First-principles data

hexagonal MoNb₅N₆ (P6̄m2) was studied in SCAN, where its density of states within about 0.4 eV of the Fermi energy equals 0.170 states/eV per atom.

Within DFT-PBE, tetragonal ZnSnSe₂ (P4/mmm) (remark: without LO-TO splitting) is found to have a highest optical phonon frequency at Γ of 126 cm⁻¹.

Within PET-MAD-S 1.6 (machine-learned potential), Os₂RbO₆ β-pyrochlore (+3% strain along the [001] axis, no transverse cell relaxation) is found to have an E_strained − E_unstrained of 8.478 meV per atom and a longitudinal stress in uniaxial tension (+) or compression (−) of 6.108 GPa.

TaTe2 (Pnma) was studied in PBE+D3(BJ), where its calculated band gap E_g equals 0.00 eV. In experiments on TaTe2 (C2/m), the band gap is 0 eV (metallic, no gap).

Within GW (G0W0@PBE), hexagonal Sr₂RbAsI₂ (P6̄m2) is found to have a calculated minimum direct band gap of 1.588 eV.

Within PBE+D3, CuAu-ordered GaAlAs₂ (P4̄m2) (-3% (110) biaxial strain) is found to have an average volume per atom of 22.5 Å³/atom.

rhombohedral LuCaB₆C₆ (R3m) was studied in PET-OMat-S (machine-learned potential) (remark: doubtful: it relaxed to a cell whose proportions differ from the given one's by over 8%), where its E_f equals -0.07 eV per atom.

trigonal Al₃Ga₂In₃N₈ (P3m1) (uniaxial [112̄0] strain of +2.4%) was studied in DFT-PBEsol, where its calculated band gap E_g equals 0.54 eV.

Within SevenNet-l3i5 (machine-learned potential), trigonal GaLiS₂ (P3m1) is found to have a bulk modulus K of 20 GPa.

Within AM05, tetragonal Rh₂Al (I4/mmm) is found to have a density of states within about 0.2 eV of the Fermi energy of 1.177 states/eV per atom and an average electron speed at the Fermi level of 2.936 10⁵ m/s.

trigonal In₆P₂NAs₃ (P31m) was studied in GFN1-xTB (tight binding), where its softest optical mode frequency at q = 0 (negative if unstable) equals 29.75 cm⁻¹.

Within DFT-PBE, cubic TlCo₂₂C₆ (Fm3̄m) is found to have an average volume per atom of 9.8 Å³/atom.

rhombohedral MgI₂ (R3̄m) (under biaxial strain of +3% in the (0001) plane, other dimensions fixed) was studied in PBE+D3(BJ), where its calculated minimum direct band gap equals 3.427 eV.

tetragonal BaNa₂NBr (P4/mmm) was studied in PET-OMat-S (machine-learned potential), where its average volume per atom equals 25.9 Å³/atom.

hexagonal Cu₂PI (P6̄m2) (under 6 GPa pressure) was studied in r2SCAN+rVV10, where its calculated band gap E_g equals 0.00 eV.

orthorhombic BAl₃Sb₄ (Pmm2) (under 1.5 GPa pressure) was studied in DFT-PBEsol, where its density of states within about 0.2 eV of the Fermi energy equals 0.283 states/eV per atom.